Computed values

According to PET-OMat-S (machine-learned potential), CuNiSe<sub>2</sub> (P3m1, No. 156) (-1% biaxial strain in the (0001) plane) has a mean atomic volume of 18.6 Å^3/atom.
According to PET-MAD-S 1.6 (machine-learned potential), Cd3TeO6 (P21/c) (+1% biaxial strain in the (001) plane) has a mean atomic volume of 12.6 Å^3/atom.
At the MACE-MPA-0 (machine-learned potential) level, ScNbSn<sub>4</sub> (I422, No. 97) shows a mean atomic volume of 23.7 Å^3/atom.
According to SevenNet-0 (machine-learned potential), rock-salt CaO (Fm-3m) has a mean atomic volume of 14.2 Å^3/atom. Measurements on it find a volume of 13.97 Å³/atom (293 K, diffraction).
At the EAM (force field) level, D022 MoAl<sub>3</sub> (-0.8% uniaxial strain along [110]) (remark: doubtful: it relaxed to a cell whose proportions differ from the given one's by over 8%) shows a mean atomic volume of 17.0 Å^3/atom. Experiment gives unstrained MoAl3 (Cm) a volume of 15.11 Å³/atom (diffraction).
According to PET-MAD-S 1.6 (machine-learned potential), ordered InP<sub>0.5</sub>Sb<sub>0.5</sub> (P4/mmm, No. 123) has a mean atomic volume of 24.6 Å^3/atom.
According to PBE+D3(BJ), BiSb<sub>3</sub>Te<sub>6</sub> (R3m, No. 160) (-1.2% uniaxial strain along [1-100]) has a mean atomic volume of 31.9 Å^3/atom.
At the GGA-PBEsol level, PbSn<sub>4</sub>S<sub>5</sub> (I4/mmm, No. 139) (-2% uniaxial strain along [001]) shows a mean atomic volume of 23.7 Å^3/atom.